First-principles data

crystal & symmetry & method & remark & result & measured \\
\hline
Cs4KCuO3 & Immm & r²SCAN & - & calculated minimum direct energy gap 1.44 eV; calculated band gap in the presence of spin-orbit coupling 1.35 eV & - \\
HfCuKSe3 & P21/m & HSE & - & calculated minimum direct energy gap 1.40 eV; calculated band gap in the presence of spin-orbit coupling 1.34 eV & band gap = 1.3 eV (powder, diffuse reflectance) \\
Sr3IrO6 & R-3 & HSE & - & calculated minimum direct energy gap 2.22 eV & - \\
CdCl2·H2O & C2/m & HSE & - & calculated minimum direct energy gap 1.75 eV; calculated band gap in the presence of spin-orbit coupling 1.63 eV & - \\
CrGd2O6 & C2/c & HSE & - & calculated minimum direct energy gap 2.23 eV & - \\
wurtzite magnesium telluride & - & HSE & - & calculated minimum direct energy gap 3.37 eV; calculated band gap in the presence of spin-orbit coupling 3.09 eV & band gap = 3.49 eV (β, wurtzite, direct) \\
caesium telluride & Pnma & HSEsol & - & calculated minimum direct energy gap 2.56 eV; calculated band gap in the presence of spin-orbit coupling 2.40 eV; density ρ 4.30 g/cc; energy above the convex hull of competing phases 8 meV atom⁻¹ & band gap = 3.3 eV, density = 4.3 g/cm³ (pycnometric) \\
Mg5K2B4N8 & C2/c & HSE & - & calculated minimum direct energy gap 3.78 eV & - \\
Tb4As2Se3 & Cm & HSE & 4f levels left out & calculated minimum direct energy gap 1.07 eV; calculated band gap in the presence of spin-orbit coupling 0.49 eV & - \\
WMgN2 & P63/mmc & r²SCAN & - & calculated minimum direct energy gap 2.15 eV & - \\
Ca3MgO4 & Cmmm & PBE0 & - & calculated minimum direct energy gap 6.41 eV; density ρ 3.41 g/cc; energy above the convex hull of competing phases 85 meV atom⁻¹ & - \\
BiLaSbI3 & P3 & HSE & - & calculated minimum direct energy gap 1.45 eV; calculated band gap in the presence of spin-orbit coupling 0.48 eV & - \\